Mo₂RhPt [Pmmm]; DFT-LDA; cell volume per atom: 14.4 A^3/atom
Cs2KRbAu2P2 [Pm]; r2SCAN meta-GGA; cell volume per atom: 32.6 A^3/atom
ZrHfS₃Se [P3m1]; r2SCAN+rVV10; cell volume per atom: 23.3 A^3/atom
CaSrF₂ [R-3m]; PET-MAD-S 1.6 (machine-learned potential); cell volume per atom: 21.8 A^3/atom
Cu₂HgSnSe₂Te₂ [Fmm2]; DFT-LDA; cell volume per atom: 26.3 A^3/atom
Hf₂TiS₆ [P-3m1]; rev-vdW-DF2; cell volume per atom: 20.6 A^3/atom
tetragonal BaO₂, under uniaxial strain of -1.5% in the [110] direction; r2SCAN meta-GGA; cell volume per atom: 16.5 A^3/atom [experiment: unstrained BaO2 (I4/mmm): volume = 16.52 Å³/atom (diffraction)]
AuGaS₂ [I-42d]; HSE06 hybrid DFT; cell volume per atom: 21.3 A^3/atom
BAs [R-3m]; PET-OMat-S (machine-learned potential); cell volume per atom: 14.2 A^3/atom [experiment: BAs (F-43m): volume = 13.63 Å³/atom (diffraction)]
Ba2BiNbO6 [R-3]; MACE-MPA-0 (machine-learned potential); cell volume per atom: 16.4 A^3/atom
NiPtAu₈ [P4/m]; r2SCAN meta-GGA; cell volume per atom: 16.6 A^3/atom
InRh2NiC [P4/mmm]; HISS; cell volume per atom: 12.6 A^3/atom
Sr2LuWO6 [C2/m]; PET-OMAD-S (machine-learned potential); cell volume per atom: 13.5 A^3/atom
Kr [P6₃/mmc]; rVV10; cell volume per atom: 42.2 A^3/atom
Mg2AuAg [Fm-3m]; LDA+SOC; cell volume per atom: 16.7 A^3/atom
CaHOBr [P6₃mc]; PET-OMAD-S (machine-learned potential); cell volume per atom: 16.8 A^3/atom
stannite Cu₂CdGeSe₄, ε_biax = -3.6% in the (001) plane; r2SCAN+rVV10; cell volume per atom: 22.2 A^3/atom
Y2TeSe [R3m], +0.75% uniaxial strain along [11-20]; PET-OMat-S (machine-learned potential); cell volume per atom: 26.7 A^3/atom
CdGa₂Te₄ [P-42m]; DFT-LDA; cell volume per atom: 30.8 A^3/atom [experiment: CdGa2Te4 (I-4): volume = 31.32 Å³/atom (diffraction)]
SrCa₃S₄ [P4/mmm], under uniaxial strain of +1.5% in the [110] direction; r2SCAN+D3(BJ); cell volume per atom: 24.1 A^3/atom
InAl₂Ga₂PAs₄ [Cm]; GFN1-xTB (tight binding); cell volume per atom: 23.1 A^3/atom
Zn₅S₂Se₂Te [R3m], ε_biax = +3% in the (10-10) plane; HSE06 hybrid DFT; cell volume per atom: 23.8 A^3/atom
Pt5Al [P4/mmm]; LAK; cell volume per atom: 15.6 A^3/atom
Ti₃RuCoCu [P4mm]; HSE12; cell volume per atom: 13.8 A^3/atom